DFT results

compound; symmetry; case; method; remark; result; experimental value
antiperovskite Li₃TeH; -; -; GLLB-SC; -; calculated smallest direct gap 5.901 eV; -
BaSbBiO₆; P312; -; AM05; -; electron band mass 0.49 m_0; -
calcium palladium copper phosphide (Ca₂PdCuP₂); P-6m2; -; DFT-r2SCAN; -; ρ(300 K) 21 μΩ·cm; -
Ge₄TeSSe₆; P3m1; -; DFT (LDA); -; calculated bandgap 0.0 eV; -
barium strontium molybdenum oxide (BaSrMo₂O₈); Pm; biaxial ε∥ = -1.6%, (100) plane; DSH; -; calculated bandgap 7.6 eV; BaSrMo2O8 (alloy, I41/a): band gap = 4.71 eV (nanostructure, UV-visible absorption)
hafnium selenide (HfSe₂); Pnma; -; DFT-PBEsol; without LO-TO splitting; maximum zone-center phonon frequency (no LO-TO splitting) 230 cm-1; -
KYLuF7; Amm2; -; SevenNet-0 (machine-learned potential); -; ΔEf -3.9 eV/atom; -
SnVTe4; P-6m2; -; optB86b-vdW; -; ΔEf -0.1 eV/atom; -
KLi₂SbS₄; I-42m; shear strain of +4.5% between the [110] and [001] directions; DFT-PBEsol; -; "strain energy Es 2.167 meV/atom; stress in shear 0.662 GPa"; -
Cd₂YPO₆; R-3; -; DFT-r2SCAN; -; εs 28; -
perite (PbBiO₂Cl); -; -; DFT-PBEsol; -; "softest optical mode frequency at q = 0 (negative if unstable) 68.63 cm-1; direction-averaged lattice contribution to the thermal conductivity at 300 K 2.635 W/m·K"; -
SrCuO6I; P312; +1.5% uniaxial strain along [1-100], other dimensions held; r2SCAN+D4; -; "largest local spin magnetic moment μ_spin 1.012 Bohr magnetons; strain energy Es 1.919 meV/atom; axial stress under uniaxial loading (tensile positive) 3.004 GPa"; -
Cd3MgO4; Pmmm; -; DFT-PBEsol; -; mean atomic volume 12 Å³/atom; -
TiSnS₃Se; Pm; 4 GPa; HSE06+D3(BJ); -; mean atomic volume 19 Å³/atom; -
Hf₃SiO₈; P-43m; -; DFT-r2SCAN; -; bulk modulus 260 GPa; -
copper gold tin antimonide (CuAu₃Sn₄Sb₄); P-43m; -; DFT-PBEsol; -; mean atomic volume 25 Å³/atom; -
Rb₂HfBrI₅; I4mm; -; DFT-PBEsol; doubtful; hole effective mass mh* harmonically averaged over directions 0.681 m_0; -
lithium lanthanum yttrium selenide (Li₂LaYSe₄); P2/m; -; WC; -; calculated bandgap 1.4 eV; -
Na4AuCl3; Pm-3m; -; DFT-r2SCAN; -; electron band mass 0.49 m_0; -
indium aluminum nitride (InAl₃N₄); P3m1; 8 GPa; DFT-PBEsol; -; mean atomic volume 11 Å³/atom; -
MnRh2Ga; Fm-3m; +0.75% uniaxial strain along [001]; PBEsol+DMFT; -; "maximum PM-phase persistent d-shell moment 3.894 Bohr magnetons; maximum short-time (τ = 0) d-shell moment 4.012 Bohr magnetons"; -
Fr2AgYBr2Cl4; I4/mmm; -; DFT-PBEsol; -; "hole effective mass mh* harmonically averaged over directions 0.720 m_0; G_VRH 9.48 GPa; E_VRH 25.54 GPa; elastic tensor component C11 42.21 GPa; elastic tensor component C12 18.51 GPa"; -
herzenbergite (SnS); -; biaxial ε∥ = -2.25%, (001) plane; DFT-PBEsol; doubtful: it relaxed to a cell whose proportions differ from the given one's by over 8%; mean atomic volume 23 Å³/atom; unstrained SnS (Pnma): volume = 24.54 Å³/atom (diffraction)
NiPd₅GeSi₂; Amm2; -; MACE-MPA-0 (machine-learned potential); without LO-TO splitting; maximum zone-center phonon frequency (no LO-TO splitting) 365 cm-1; -
SrCaTi₂SnO₈; Cm; -; DFT-r2SCAN; -; ΔEf -3.0 eV/atom; -
Sc₂Co₄BCSi₂; Amm2; -; WC; -; electronic density of states near the Fermi level (within about 0.2 eV) 0.447 states/eV per atom; -
AlVO4; C2/m; -; LDA+U; doubtful; hole effective mass mh* harmonically averaged over directions 4.103 m_0; -
silver lithium rhodium hydride (Ag₂LiRhH₆); P-3m1; -; optB88-vdW; -; "elastic tensor component C33 57.71 GPa; elastic tensor component C44 2.72 GPa; frequency of the highest optical mode at Γ in the computed cell 1747 cm-1; VRH Poisson's ratio 0.408; longitudinal wave velocity of the polycrystalline aggregate 3.207 km s⁻¹; polycrystalline shear wave velocity 1.265 km s⁻¹"; -
GeSi2; P3m1; -1.2% uniaxial strain along [0001]; DFT-PBEsol; -; mean atomic volume 21 Å³/atom; -
tetradymite-type Sb2SeTe2; R-3m; +4.5% shear strain between [1-100] and [0001]; optPBE-vdW; -; "strain energy Es 2.309 meV/atom; stress in shear 0.437 GPa"; -
V₂W₂CN; I-4m2; -; WC; doubtful: it includes the strain energy of another functional's geometry; ΔEf -0.5 eV/atom; -
Ca2P2O7; C2/m; -; DFT (LDA); -; electron band mass 0.53 m_0; -